When GaAs (P63mc) is measured, the highest zone-centre phonon is 267 cm⁻¹ (nanostructure, Raman scattering at room temperature).
Q: What does PBE+D3(BJ) give for wurtzite GaAs [P63mc] (remark: without LO-TO splitting)?
A: The maximum zone-center phonon frequency (no LO-TO splitting) is 269 1/cm.

Task: estimate the revPBE result for AlNbO4 [P-4m2] (remark: doubtful).
Answer: directionally averaged hole effective mass (harmonic mean) 1.084 mₑ

Measurements on Mg0.25Zn0.75O (alloy, wurtzite, P63mc) find a band gap of 3.8 eV (film, 300 K, optical absorption).
Q: What does PBE0@PBE give for ordered Mg0.25Zn0.75O [P3m1] ((11-20) biaxial strain, ε = -1.2%)?
A: The calculated minimum direct band gap is 3.751 eV.

Task: estimate the PBEsol result for LaPrZn6Si4 [P6/mmm] ((0001) biaxial strain, ε = -1.2%).
Answer: net spin moment 0.2 μB/atom

Task: estimate the PET-OMat-S (machine-learned potential) result for ordered In0.5Al0.5P0.25As0.75 [R3m].
Answer: mean atomic volume 26 Å³/atom

Task: estimate the PBE result for CoFePt3Ni3 [P-4m2].
Answer: enthalpy of formation -0.1 eV/atom

Q: What does LDA give for Ag5PdSn2 [Pmm2]?
A: The enthalpy of formation is -0.1 eV/atom.

Task: estimate the rigid-ion Morse (force field) result for ordered Mg0.5Zn0.5GeO3 [R3] (-0.8% uniaxial strain parallel to [0001]).
Answer: mean atomic volume 10 Å³/atom

As measured, Ta2O5 (Pmmm) has a volume of 12.73 Å³/atom (diffraction).
Q: What does PBEsol give for ditantalum pentoxide [Pmm2]?
A: The mean atomic volume is 12 Å³/atom.

Q: What does r²SCAN give for ZrPtGe [F-43m]?
A: The directionally averaged hole effective mass (harmonic mean) is 0.362 mₑ, the Voigt–Reuss–Hill shear modulus is 66.33 GPa, the E_Hill is 174.6 GPa, the elastic modulus C11 is 225.1 GPa and the elastic modulus C12 is 124.6 GPa.

Q: What does revPBE+D3(BJ) give for PbSnPSb [R3m] (remark: doubtful)?
A: The directionally averaged hole effective mass (harmonic mean) is 0.272 mₑ.

As measured, AuSn (P63/mmc) at ambient pressure has a volume of 22.35 Å³/atom (diffraction).
Task: estimate the revTPSS result for δ-AuSn (under 4 GPa pressure).
Answer: mean atomic volume 22 Å³/atom